crystal, space group, system, theory, remark, result, experimental value
Ag5Al2, "P-1, No. 2", -, r2SCAN, -, DOS within ~0.2 eV of EF 0.256 states/eV per atom, -
BaIr2Cd5, "Immm, No. 71", -, PBEsol, -, DOS within ~0.2 eV of EF 0.453 states/eV per atom, -
MgZrPd, "P-62m, No. 189", -, PBEsol, -, DOS within ~0.2 eV of EF 0.839 states/eV per atom; modulus of rigidity (Hill average) 27.08 GPa; modulus of elasticity (Hill average) 75.07 GPa; single-crystal elastic constant C11 144.8 GPa; single-crystal elastic constant C12 94.96 GPa; single-crystal elastic constant C13 101.0 GPa, -
orthorhombic NiGe, "Pnma, No. 62", uniaxially strained by -1% along [001], r2SCAN, -, DOS within ~0.2 eV of EF 0.260 states/eV per atom; strain energy per atom 0.574 meV/atom; axial stress under uniaxial loading (tensile positive) -1.381 GPa, -
Fe3Ge, Pm-3m, spins parallel, LDA, -, DOS within ~0.2 eV of EF 0.870 states/eV per atom; mean carrier speed at the Fermi energy 2.186 10⁵ m/s; spin polarization near EF -67.75 %; largest atomic spin magnetic moment 2.088 μ_B, "Fe3Ge (Pm-3m): ordered moment = 2.2 μB (for Fe, by magnetisation measurements)"
PdPt6, "C2/m, No. 12", -, r2SCAN, -, DOS within ~0.2 eV of EF 1.748 states/eV per atom, -
ZnY2Pd3, "P4/mmm, No. 123", biaxially strained by +1% in the (001) plane, LAK, "doubtful: the k-mesh, or the interpolation on it, may be too coarse", DOS within ~0.2 eV of EF 0.460 states/eV per atom, -
Ta3Co2Mo4, "P-3m1, No. 164", -, PBEsol, -, DOS within ~0.2 eV of EF 1.007 states/eV per atom; spin polarization near EF 11.17 %; largest atomic spin magnetic moment 1.248 μ_B, -
Ni2AgRu4, Imm2, on the lattice of Ni2AgCu4, PBEsol, -, DOS within ~0.2 eV of EF 0.885 states/eV per atom, -
CoNi, Pmma, -, PBEsol, -, "DOS within ~0.2 eV of EF 1.050 states/eV per atom; mean carrier speed at the Fermi energy 2.621 10⁵ m/s; spin polarization near EF -71.96 %; largest atomic spin magnetic moment 1.695 μ_B; magnetocrystalline anisotropy energy (MAE, easy axis positive) -0.001 meV/atom; MAE density (easy axis if positive) -0.009 MJ/m³", "Co0.5Ni0.5 (alloy, Fm-3m): magnetic anisotropy constant = -0.0108 MJ/m³ (293 K, K1; composition in %); CoNi (alloy, Fm-3m): ordered moment = 1.8 μB (for Co, neutron diffuse scattering)"
W3Mo4, "Fmm2, No. 42", "+1.6% strain along [001], no Poisson relaxation", PBEsol, -, DOS within ~0.2 eV of EF 0.584 states/eV per atom; strain energy per atom 5.414 meV/atom; axial stress under uniaxial loading (tensile positive) 7.217 GPa, -
In6Te2S, C2/m, -, PBEsol, -, DOS within ~0.2 eV of EF 0.328 states/eV per atom, -
MgZr8, "P6/mmm, No. 191", -, PBEsol, -, DOS within ~0.2 eV of EF 0.917 states/eV per atom; modulus of rigidity (Hill average) 49.53 GPa; modulus of elasticity (Hill average) 126.2 GPa; single-crystal elastic constant C11 169.5 GPa; single-crystal elastic constant C12 58.71 GPa; single-crystal elastic constant C13 46.23 GPa, -
HfTaW2C4, "C2/m, No. 12", biaxially strained by -0.8% in the (001) plane, OFR2, -, DOS within ~0.2 eV of EF 0.212 states/eV per atom; strain energy per atom 3.517 meV/atom; ⟨σ∥⟩ (tension positive) -5.943 GPa, -
CoAgInSb, "Pmn21, No. 31", -, LDA, -, DOS within ~0.2 eV of EF 0.464 states/eV per atom, -
V2RhCo, "P4/mmm, No. 123", -, SCAN+rVV10, -, DOS within ~0.2 eV of EF 1.111 states/eV per atom; mean carrier speed at the Fermi energy 3.325 10⁵ m/s, -